Calculated properties

| crystal | symmetry | theory | volume [Å³/atom] | measured |
|---|---|---|---|---|
| YMnO3 | P63cm | PBE+U | 13 | volume 12.49 Å³/atom (diffraction) |